Computed values

r2SCAN meta-GGA run on tetragonal MnCu2Zn (space group P4/mmm), biaxial ε∥ = -1%, (001) plane finished: total magnetic moment per atom = 0.0 Bohr magnetons per atom
r2SCAN-L run on CsRb2TcO4 (space group I-4) finished: atomic volume = 22 A^3/atom
DFT (PBEsol) run on Hf2ZrGeO8 (space group P-42m) (remark: doubtful) finished: direction-averaged hole mass mh (harmonic mean) = 2.576 m0
HSE06 hybrid DFT run on tetragonal Pu3Al (space group P4mm), biaxial ε∥ = +3.6%, (001) plane finished: total magnetic moment per atom = 0.0 Bohr magnetons per atom
DFT (PBEsol) run on trigonal Nb3Co2NiSi3 (space group P3m1), uniaxially strained by +1% along [0001] finished: atomic volume = 15 A^3/atom
RPA@r2SCAN run on RuRhNiCu (space group Cmm2) (remark: doubtful: it includes the strain energy of another functional's geometry) finished: enthalpy of formation = 0.3 eV per atom
r2SCAN meta-GGA run on rhombohedral Pb2Hf7O16 (space group R-3) finished: theoretical electronic band gap = 3.8 eV
DFT (PBEsol) run on rhombohedral CoRh3As4S4 (space group R3) finished: direction-averaged hole mass mh (harmonic mean) = 0.442 m0
AM05 run on Sc4RhAu2Ga (space group R-3m) finished: electronic density of states near the Fermi level (within about 0.2 eV) = 0.688 states/eV per atom
revPBE0 run on chalcopyrite ZnSiP2, biaxial ε∥ = -0.8%, (110) plane finished: theoretical electronic band gap = 2.6 eV; vs lab value: ZnSiP2 (chalcopyrite, I-42d): band gap = 2.13 eV (300 K, pseudodirect, undoped)
SevenNet-l3i5 (machine-learned potential) run on tetragonal Sr3In2O5Te (space group P4/mmm) finished: atomic volume = 19 A^3/atom
SevenNet-l3i5 (machine-learned potential) run on tetragonal Ca2FeO3Cl (space group P4/nmm), biaxial ε∥ = +1%, (001) plane finished: atomic volume = 15 A^3/atom; vs lab value: unstrained Ca2FeO3Cl (P4/nmm): volume = 14.44 Å³/atom (diffraction)
HSE06 hybrid DFT run on cubic Nb3W5 (space group Im-3m), biaxial ε∥ = -2.4%, (001) plane finished: atomic volume = 16 A^3/atom
r2SCAN meta-GGA run on monoclinic Ca5P8 (space group C2/m), biaxial ε∥ = +2%, (001) plane finished: direction-averaged hole mass mh (harmonic mean) = 0.746 m0, strain energy Es = 6.640 meV atom⁻¹, average in-plane normal stress (+ tensile, − compressive) = 2.357 GPa
GW (G0W0 from r2SCAN) run on cubic KLaHfTiO6 (space group F-43m) finished: theoretical electronic band gap = 4.0 eV
r2SCAN meta-GGA run on Ca2Sb2O7 (space group P21) finished: me* = 0.56 m0
SCAN run on Sr3Ca3As4Bi2 (space group P-62m) (remark: doubtful: it includes the strain energy of another functional's geometry) finished: enthalpy of formation = -1.1 eV per atom
r2SCAN meta-GGA run on 2H-ZnS, under +3.6% shear between [1-100] and [11-20] finished: direction-averaged hole mass mh (harmonic mean) = 0.504 m0, strain energy Es = 2.649 meV atom⁻¹, shear stress = 1.233 GPa; vs lab value: unstrained ZnS (P63mc): hole mass = 1.4 m_e (along c, top)
r2SCANh run on orthorhombic AgNa4Cl5 (space group Immm), in the KNa4Cl5 lattice finished: theoretical electronic band gap = 4.1 eV
r2SCAN meta-GGA run on MgY2Se4 (space group Ama2) finished: atomic volume = 33 A^3/atom
r2SCAN meta-GGA run on Nb5Pt3 (space group P-4m2) finished: atomic volume = 17 A^3/atom
r2SCAN meta-GGA run on CsK5Sb2 (space group P3m1) finished: enthalpy of formation = -0.5 eV per atom
HSE06 hybrid DFT run on MgCd2Zn2O5 (space group C2221) (remark: doubtful: it includes the strain energy of another functional's geometry) finished: energy per atom referenced to the I-4m2 atomic arrangement = -6.264 meV atom⁻¹
AM05 run on vacancy-ordered double perovskite Rb2SnCl6, in the Cs2SnCl6 lattice finished: K0 = 7 GPa